crystal, symmetry, system, expt., functional, remark, result
lanthanum copper silicide LaCu₂Si₂, No. 139, "(100) slab, 8.2-Å-thick slab", -, DFT-PBEsol, -, density of states within about 0.2 eV of the Fermi level 0.491 states/eV per atom
CoCu2Ti, P4mm, -, -, DFT (r2SCAN), -, mean Fermi velocity 3.037 10⁵ m/s
tungsten molybdenum silicide WMo₂Si₆, -, "slab model of the (001) surface, ~10 Å thick ({100} of the parent tetragonal lattice), outermost Mo replaced by Ti", -, AM05, -, net moment 0.04 μB per atom
Ga₄N₃P, No. 156, -, -, DFT-PBE, -, lattice constant a 3.371 Å; lattice constant c 11.21 Å
GaB2As3, Cmc21, "(110) surface, 5.4 Å film", -, PBE+D4, -, calculated smallest direct gap 1.080 eV
gallium aluminum arsenide Ga₇AlAs₈, No. 6, "neutral point defect Vac_As (site 5 of 6), 32-atom simulation cell", -, DFT (r2SCAN), "doubtful: the moment doesn't fit the electron count, so bands are partly filled on this k-mesh", calculated widest gap near the Fermi level 0.343 eV; calculated gap between filled and empty levels 0.000 eV
InAlAsSb, No. 160, "neutral point defect Vac_Al, 28-atom simulation cell", -, DFT (r2SCAN), -, density of states within about 0.4 eV of the Fermi level 0.361 states/eV per atom
zirconium nickel germanide ZrNiGe₂, No. 31, "(100) slab, 7.9-Å-thick slab", -, rSCAN, -, work function 4.21 eV
Sb2Te3, Pnma, "sheet, 1 layer", -, PBE+D3(BJ), -, electron affinity 4.00 eV
Li-In compound LiIn, No. 221, -, -, r²SCAN+D4, doubtful: it includes the strain energy of another functional's geometry, energy of formation -0.34 eV per atom
Ga₃AlP₂As₂, No. 1, -, -, hybrid DFT (HSE06), -, calculated widest gap near the Fermi level 2.063 eV; calculated gap between filled and empty levels 2.063 eV
gallium antimonide GaSb, -, "slab model of the (100) surface, film thickness ~11 Å", -, DFT (LDA), -, work function 4.59 eV
L12 AuCu3, Pm-3m, "neutral Cu vacancy, 32-atom cell", -, DFT-PBEsol, -, mean outward shift of the defect site's first shell of neighbours -0.021 Å; largest shift of a host atom 0.062 Å
ScAlO3, R3c, -, "ScAlO3 (Pnma): volume = 9.30 Å³/atom (283 K, diffraction)", rigid-ion Morse (force field), -, volume 10.0 Å³ per atom
tungsten titanium vanadium oxide WTi₂VO₈, No. 21, -, -, DFT-PBEsol, -, volume 11.4 Å³ per atom
Si₃Ge₃N₈, No. 166, -, -, revPBE, -, hole mass (harmonic mean over directions) 0.661 m_e
cubic double perovskite Sr₂ZnWO₆, -, -, -, rSCAN, -, calculated band gap 2.98 eV
Bi₂Sb₂S₃Te₂Se, No. 8, -, -, PET-OMAD-S+D3(BJ) (machine-learned potential), -, volume 25.3 Å³ per atom
tin antimonide SnSb, No. 123, -, SnSb (phase not stated): density = 6.94 g/cm³, DFT-PBE, -, lattice constant a 3.087 Å; lattice constant c 6.231 Å; density 6.727 g/cm³; mean distance to the nearest neighbour 3.087 Å; shortest distance between two atoms 3.087 Å
indium gallium nitride InGa₃N₄, No. 156, "neutral point defect Vac_N (site 2 of 4), 32-atom simulation cell", "InGa3N4 (alloy, P63mc): band gap = 2.55 eV (film, 105 nm, 295 K, optical transmission)", DFT (LDA), -, calculated widest gap near the Fermi level 1.078 eV; calculated gap between filled and empty levels 0.000 eV
Li-Al compound Li₃Al₂, -, "slab model of the (10-11) surface, thickness ≈ 11 Å, indexed as {411} in the underlying cubic cell", -, rSCAN, -, work function 3.39 eV
Ag-Cu-In compound AgCuIn₄, -, "slab model of the (100) surface, film thickness ~10 Å", -, WC, doubtful, density of states within about 0.2 eV of the Fermi level 0.490 states/eV per atom
Cs₄PBr, No. 166, -, -, DFT-PBE, -, lattice constant a 6.240 Å; lattice constant c 29.00 Å
Pd₂GeSi, No. 6, -, -, DFT-PBEsol, -, energy of formation -0.57 eV per atom